At the PBEsol level, rhombohedral GaAlAsSb in R3m ((101̄0) plane strained biaxially by +2%) (remark: doubtful: the gap is so narrow that the bands may be crossed or inverted) shows a calculated energy gap of 0.13 eV.

According to HSE06, trigonal In₃NP₂ in P3m1 has a calculated energy gap of 0.00 eV.

At the HSE06 level, tetragonal potassium metaniobate in P4mm (uniaxial [100] strain of +2.4%, laterally clamped) shows a calculated energy gap of 2.82 eV.

Experiment gives unstrained ScNbO4 (monoclinic wolframite-type, P2/c) a band gap of 4.8 eV (powder, UV-vis diffuse reflectance). At the HSE06 level, orthorhombic scandium orthoniobate in Cmmm (shear strain of +6.75% between the [001] and [100] directions) shows a calculated energy gap of 3.43 eV.

At the PBE0@PBE level, monoclinic Ga₃AlPAs₃ in Cm shows a calculated energy gap of 2.40 eV.

According to PBE, trigonal VWSe₂Te₂ in P3m1 has a calculated energy gap of 0.00 eV.

At the r²SCAN level, orthorhombic TiWO₅ in Pmm2 (uniaxial strain ε = +1.6% along [010]) shows a calculated energy gap of 0.51 eV.

At the r²SCAN level, orthorhombic TiTaAl₄ in F222 shows a calculated energy gap of 0.00 eV.

According to GW (G0W0@PBE), monoclinic ZrMoO₅ in Pm has a calculated energy gap of 1.90 eV.

According to LDA, trigonal Ga₂SeS in P3m1 (uniaxial strain ε = +2% along [11̄00]) has a calculated energy gap of 0.73 eV.

When WTe2 (1T' monolayer, Pmn21) is measured, the band gap is 0.06 eV (monolayer, film, doped, ARPES). At the PBE level, orthorhombic tungsten(IV) telluride (uniaxial strain ε = -1% along [010]) shows a calculated energy gap of 0.00 eV.

At the HSE06@PBE level, monoclinic Au₂PbS₃ in Cc shows a calculated energy gap of 0.85 eV.